HISS run on Mo4W3Nb2 (P-3m1, no. 164) finished: volume = 15.9 A^3/atom
WC run on RbAu2SbSe4 (I222), at 1.5 GPa (remark: doubtful: it relaxed to a cell whose proportions differ from the given one's by over 8%) finished: volume = 28.0 A^3/atom
PET-OMat-S (machine-learned potential) run on Al2GaN3 (Imm2, no. 44), P = 10 GPa finished: volume = 10.5 A^3/atom
GAM run on MoZr2HfN4 (Pmmm, no. 47) finished: volume = 11.7 A^3/atom
DFT-PBEsol run on MgCN2 (R-3m, no. 166), ε_biax = +2.25% in the (0001) plane finished: volume = 11.3 A^3/atom
optPBE-vdW run on GaIn2Te2Se (P-3m1, no. 164), ε_biax = -1.5% in the (11-20) plane finished: volume = 27.9 A^3/atom
DFT-r2SCAN run on Al7Pt (C2/m, no. 12) finished: volume = 15.4 A^3/atom
SevenNet-0 (machine-learned potential) run on BaCaNi (P21/m), +2% uniaxial strain along [100] (remark: doubtful: it relaxed to a cell whose proportions differ from the given one's by over 8%) finished: volume = 34.6 A^3/atom
SevenNet-0+D3(BJ) (machine-learned potential) run on Zn2PN3 (Cmc21) finished: volume = 10.5 A^3/atom
DFT-PBEsol run on NiIr (R-3m, no. 166) finished: volume = 12.4 A^3/atom
DFT-PBEsol run on GaB2P3 (P3m1, no. 156) finished: volume = 14.1 A^3/atom
r2SCAN+D3(BJ)-ATM run on ZnHg3S2Te2 (Amm2, no. 38) finished: volume = 28.4 A^3/atom
HSEsol run on Ta2GaTiC4 (P2/m, no. 10) finished: volume = 10.5 A^3/atom
DFT-r2SCAN run on MgCa3O4 (Cmmm, no. 65), uniaxial strain ε = -0.8% along [001] finished: volume = 12.7 A^3/atom
DFT-HSE06 run on ZrNi2Zn3 (P6/mmm) finished: volume = 14.2 A^3/atom
HISS run on Pt2ReTi3 (P4/mmm, no. 123) finished: volume = 15.2 A^3/atom
GFN1-xTB (tight binding) run on AlB4N5 (I-4m2), -0.75% biaxial strain in the (001) plane finished: volume = 6.8 A^3/atom
MACE-MPA-0 (machine-learned potential) run on NiY2N2 (I4/mmm, no. 139) finished: volume = 14.4 A^3/atom
PET-MAD-S 1.6+D3(BJ) (machine-learned potential) run on ordered BeBr1.5I0.5 (Cm, no. 8) finished: volume = 28.8 A^3/atom
DFT-PBEsol run on Cd4HgSSe4 (R3m, no. 160) finished: volume = 27.6 A^3/atom
DFT-r2SCAN run on B-Ta2O5, P = 6 GPa finished: volume = 11.5 A^3/atom [experiment: Ta2O5 (Pmmm) at ambient pressure: volume = 12.73 Å³/atom (diffraction)]
DFT (LDA) run on Hg2Zn2SeTe3 (P3m1, no. 156) finished: volume = 29.1 A^3/atom
GFN1-xTB (tight binding) run on GeSi2 (I41/amd, no. 141), ε_biax = +0.8% in the (001) plane finished: volume = 23.0 A^3/atom
MACE-MPA-0+D3(BJ) (machine-learned potential) run on GaZn2SbSO5 (P1) finished: volume = 12.3 A^3/atom